DFT results

| Formula | Symmetry | System | Theory | Result | lab value |
|---|---|---|---|---|---|
| tetragonal Ca2InO3F | P4/nmm | - | HISS | calculated minimum direct band gap 5.720 eV; mh* (harmonic average over directions) 0.742 m_0 | - |
| rhombohedral MgCd2ZnTe4 | R3m | - | HSE06 | calculated minimum direct band gap 1.733 eV | - |
| trigonal Ba2SrAs2 | P-3m1 | under biaxial strain of -1.5% in the (0001) plane | r²SCAN | calculated minimum direct band gap 1.074 eV | - |
| monoclinic SrHfV2O8 | C2/m | ε_[001] = -1.5%, uniaxial | PBEsol | calculated minimum direct band gap 3.134 eV | - |
| monoclinic Rb2SnCl2I4 | C2/m | - | DD-r2SCANH | calculated minimum direct band gap 2.618 eV | - |
| tetragonal AlAsO4 | I-4 | - | HSE06 | calculated minimum direct band gap 6.510 eV | - |
| tetragonal InGa2P2As | I-4m2 | - | evGW0@r2SCAN | calculated minimum direct band gap 1.739 eV | - |
| ilmenite-type MgGeO3 | R-3 | - | mBJ | calculated minimum direct band gap 6.158 eV | MgGeO3 (Pbca): optical gap = 5.68 eV (polycrystal, 295 K, diffuse reflectance) |
| monoclinic Ca5SeS3Te | Cm | - | rev-vdW-DF2 | calculated minimum direct band gap 2.376 eV | - |
| rhombohedral CdAlAsS | R3m | - | SOGGA11-X | calculated minimum direct band gap 3.878 eV | - |
| rhombohedral Al5AsSb4 | R3m | at 1.5 GPa | mBEEF | calculated minimum direct band gap 0.989 eV | - |
| KSeO2F | P21/m | +0.8% uniaxial strain along [100] | GW (G₀W₀@r2SCAN) | calculated minimum direct band gap 7.150 eV | - |